Computed values

HSE06 predicts that monoclinic WO3 in P21/c (uniaxial [100] strain of -3%) (remark: doubtful) has an E(ε) − E(0) of 1.671 meV per atom and a σ (uniaxial, tension positive) of -0.993 GPa.

mBEEF gives MnP-type PtSi a cell volume per atom of 14.6 Å^3/atom. As measured, it has a volume of 14.95 Å³/atom (diffraction).

MACE-MPA-0 (machine-learned potential) predicts that SnAlSe in P4/nmm (remark: doubtful: the cell is unstable against strain in DFT) has an elastic stiffness coefficient c11 of 56.99 GPa, an elastic stiffness coefficient c12 of 58.16 GPa, an elastic stiffness coefficient c13 of 27.19 GPa, an elastic stiffness coefficient c33 of 54.71 GPa and an elastic stiffness coefficient c44 of -6.81 GPa.

PET-MAD-S 1.6 (machine-learned potential) gives tetragonal CrLu2O6 in I-42m (remark: without LO-TO splitting) a top zone-centre optical mode of 952 cm⁻¹.

mTASK gives Ga in Cmcm (at 12 GPa) a D(E) averaged from about 0.2 eV below to about 0.2 eV above E_F of 0.275 states/eV per atom.

HISS+SOC gives Li2NaTa3O9 in P-3m1 a calculated E_g^dir of 4.675 eV and a hole conductivity effective mass (directional harmonic mean) of 1.475 m0.

PBEsol gives tetragonal ZnPdLaGe2 in I-4m2 (+2% (110) biaxial strain, out-of-plane dimension fixed) a softest optical mode frequency at q = 0 (negative if unstable) of 31.55 cm⁻¹.

r²SCAN gives orthorhombic Au4Rb4SeS3 in Imm2 (remark: doubtful: two programs disagree under PBEsol) an average nearest-neighbor distance around S (CN = 2) of 2.320 Å.

optB88-vdW predicts that hexagonal MoCaB4 in P6/mmm has a cell volume per atom of 10.1 Å^3/atom.

WC predicts that Cd2PbZnSe4 in I-42m has a cell volume per atom of 29.2 Å^3/atom.

MACE-MPA-0 (machine-learned potential) predicts that tetragonal CuAuAg2 in P4/mmm (remark: without LO-TO splitting) has a top zone-centre optical mode of 173 cm⁻¹.

LDA gives mohite (SnCu2S3) (at a pressure of 9 GPa) a cell volume per atom of 17.7 Å^3/atom. In experiments on SnCu2S3 (Cc) at ambient pressure, the volume is 20.06 Å³/atom (293 K, diffraction).

HLE16 gives orthorhombic Ge3N2O3 in Cmcm a relative permittivity ε_r (electronic contribution, averaged over directions) of 4.733 and a n_avg (long-wavelength limit, mean over directions) of 2.175.

r²SCAN gives tetragonal Ga7PAs6 in I-4m2 a calculated E_g^dir of 1.131 eV.

LDA gives Na3ClBr2 in P-3m1 a calculated bandgap of 4.25 eV.

PBEsol gives tetragonal RbK5Te2F2 in I4/mmm a static dielectric constant ε_0 of 9.6.

PBEsol gives rhombohedral CuPt3Y2 in R-3m (remark: without LO-TO splitting) a top zone-centre optical mode of 263 cm⁻¹.

HSEsol predicts that CuAl2-type FeGe2 (+2.4% (110) biaxial strain, out-of-plane dimension fixed) has a D(E) averaged from about 0.2 eV below to about 0.2 eV above E_F of 0.249 states/eV per atom, a spin polarization P close to the Fermi level of 32.17 %, a maximum site-projected spin moment of 2.666 μ_B, an E(ε) − E(0) of 13.49 meV per atom and an average of the two in-plane principal stresses (tension taken as positive) of 5.538 GPa. In the lab, unstrained FeGe2 (I4/mcm) shows an ordered moment of 1 μB (for Fe, 4.2 K, approximate).

TASK gives hexagonal ZrLiNO in P-6m2 a hole conductivity effective mass (directional harmonic mean) of 1.280 m0.

LDA gives Bi6O8S in R-3 a cell volume per atom of 17.1 Å^3/atom.

HSE06 predicts that orthorhombic InWO4 in Cmmm (remark: doubtful: the k-mesh, or the interpolation on it, may be too coarse) has a D(E) averaged from about 0.2 eV below to about 0.2 eV above E_F of 0.096 states/eV per atom.

PBEsol predicts that scheelite-type MoSrO4 in I41/a has a calculated bandgap of 3.69 eV.

BEEF-vdW predicts that hexagonal Hf2SiC in P63/mmc (using the Hf2SiN cell parameters) (remark: without LO-TO splitting) has a top zone-centre optical mode of 606 cm⁻¹.

r²SCAN predicts that rhombohedral Al4C3 (uniaxial [1-100] strain of -1.5%) has a softest optical mode frequency at q = 0 (negative if unstable) of 177.9 cm⁻¹, a lattice thermal conductivity (κ_xx + κ_yy + κ_zz)/3 at 300 K of 30.45 W/(m·K), a 300 K lattice thermal conductivity (LTC) transverse to the c axis of 31.60 W/(m·K), a κ_ph ∥ c at 300 K of 28.15 W/(m·K) and a directionally averaged lattice thermal conductivity at 300 K without isotope scattering of 30.50 W/(m·K).